Computed values

crystal & symmetry & system & experimental value & functional & remark & result \\
\hline
zinc blende MgTe & - & -1% strain applied along the [110] axis & unstrained MgTe (P63mc): volume = 32.42 Å³/atom (diffraction) & PBEsol & - & volume 33 Å³ per atom \\
merenskyite (PdTe2) & - & +2% uniaxial deformation along [11-20], cell otherwise fixed & - & rSCAN & - & density of states within about 0.2 eV of the Fermi level 0.458 states/eV per atom; mean Fermi velocity 6.386 10⁵ m/s \\
Ga2AlP2Sb & I-4m2 & - & - & PET-OMat-S (machine-learned potential) & - & volume 24 Å³ per atom \\
Fe2SnGe & P4/mmm & - & - & HSE06 & doubtful & mean Fermi velocity 5.802 10⁵ m/s \\
B4P3N & Imm2 & +3% biaxial strain in the (010) plane, other dimensions held & - & LDA & - & energy relative to the unstrained cell 44.56 meV/atom; mean in-plane stress, positive in tension 15.95 GPa \\
InAl3P2As2 & Amm2 & +2.4% strain applied along the [100] axis & - & AK13 & - & calculated smallest direct gap 2.387 eV \\
NiP2 & Pnnm & - & - & WC & - & density of states within about 0.2 eV of the Fermi level 0.257 states/eV per atom \\
BaSrCa2O2Te2 & P3m1 & ε_biax = +2.4% in the (0001) plane & - & r2SCAN & - & static dielectric constant 16 \\
BiSbSeTe2 & C2/m & - & - & rVV10 & - & lowest optical phonon at the zone centre (negative if imaginary) 36.81 cm⁻¹ \\
xenotime-type GdAsO4 & - & - & - & PBEsol & - & lowest optical phonon at the zone centre (negative if imaginary) 82.60 cm⁻¹ \\
K2H2Se & C2/c & - & - & r2SCAN & - & formation energy -0.8 eV per atom \\
CdLaPt2Al2 & P-3m1 & - & - & mBEEF & - & formation energy -1.0 eV per atom \\